First-principles data

| Compound | Symmetry | Functional | Result | measured |
|---|---|---|---|---|
| BiCaRb | Pnma | r²SCAN | magnetic moment per atom 0.00 μB/atom | - |
| ZnRhTb | Pnma | GGA-PBE | volume 19.1 Å³ per atom | - |
| KCuZrSe3 | Cmcm | HSE | calculated band gap 0.98 eV | band gap = 0.9 eV (powder, diffuse reflectance) |
| ErIr2Si | Pnma | GGA-PBE | K0 184 GPa | - |
| RhTl2F6 | I4/mmm | r²SCAN | calculated lowest direct bandgap 0.45 eV | - |
| GdLa2O4Br | P4/mmm | r2SCAN+rVV10 | mass density 6.40 g cm⁻³; E_coh 6.73 eV/atom | - |
| Co2ClF5 | C2 | r²SCAN | mass density 3.79 g cm⁻³; energy relative to competing phases 69 meV atom⁻¹; E_coh 3.77 eV/atom | - |
| BiAgEu | P6_3/mmc | r²SCAN | E_form -0.68 eV/atom | - |
| CaY2SnTe2 | P-3m1 | r²SCAN | volume 31.0 Å³ per atom | - |
| VNbF6 | P-1 | r2SCAN+U+rVV10 | magnetic moment per atom 0.50 μB/atom | - |
| In4Sc | Cmmm | r²SCAN | E_form -0.28 eV/atom | - |
| NbVO4 | P212121 | r2SCAN+rVV10 | volume 11.3 Å³ per atom | - |
| SnRhS | P2_1/c | GGA-PBE | magnetic moment per atom 0.00 μB/atom | - |
| NiK2O3 | Cmcm | r2SCAN+rVV10 | volume 14.5 Å³ per atom | - |
| Cr2MnNiO6 | R3 | r²SCAN | site magnetic moment (max.) 2.67 μ_B; E(lowest non-FM order) − E(FM) -62 meV per magnetic atom | - |
| CsBiF6 (cesium hexafluorobismuthate) | Fm-3m | GGA-PBE | volume 32.1 Å³ per atom | CsBiF6 (R-3): volume = 18.78 Å³/atom (diffraction) |
| BiAs2Te3I3 | P31m | r²SCAN | r2SCAN electronic dielectric constant 12.24 | - |
| FrKAu2Cl6 | P1 | HSEsol | volume 30.8 Å³ per atom | - |
| LuOCl (lutetium oxychloride) | R-3m | HSE | calculated band gap 6.09 eV | - |
| CoSeO3·H2O | P-1 | r2SCAN+U | site magnetic moment (max.) 2.54 μ_B; magnetisation μ0M 0.00 T; E(lowest non-FM order) − E(FM) -3 meV per magnetic atom | - |
| KNa2Cu3Te3 | P-6m2 | r2SCAN+rVV10 | mass density 4.90 g cm⁻³; energy relative to competing phases 31 meV atom⁻¹; E_coh 3.18 eV/atom | - |
| PtTl2Se2 | Pbam | r²SCAN | magnetic moment per atom 0.00 μB/atom | - |
| Al2SrTe4 | I422 | r2SCANh | calculated lowest direct bandgap 2.51 eV; mass density 4.58 g cm⁻³ | - |
| LuAgS2 | I41md | r2SCAN+rVV10 | magnetic moment per atom 0.00 μB/atom | - |